DFT results

Q: What does GGA-PBE give for Sc3Y2N5(110) surface [I4/mmm, No. 139] (4.7 Å film)?
A: The electron affinity is 2.51 eV.

Task: estimate the vdW-DF result for a neutral In-site vacancy (site 2 of 3) in ordered Sc0.5In0.5N [P3m1, No. 156] (36-atom cell).
Answer: theoretical widest gap near the Fermi level 1.657 eV and theoretical gap between filled and empty levels 0.000 eV

Q: What does PET-OMat-S (machine-learned potential) give for Sc3RuIr2P3 [Amm2]?
A: The energy of formation is -1.19 eV/atom.

Task: estimate the WC result for NiCu [C2/m, No. 12].
Answer: net moment 0.13 μB/atom

Task: estimate the LDA result for WMo2(010) surface [Cmmm, No. 65] (19.8 Å film).
Answer: surface energy 3.44 J/m2

Task: estimate the GGA-PBEsol result for the (100) surface of BaCO3 [C2/m] (13.5 Å film).
Answer: ionization energy 5.36 eV

Task: estimate the HSE06@PBE result for monoclinic Ga2O3(100) surface (11.9 Å film).
Answer: electron affinity 4.39 eV
In the lab, the (100) surface of Ga2O3 (C2/m) shows an electron affinity of 4 eV (single crystal, (100) face, photoemission spectroscopy).

Task: estimate the GGA-PBE result for GaAl3B2N6 [Cm].
Answer: transverse speed of sound in a polycrystal 5.718 km/s and elastic Debye temperature 905.0 K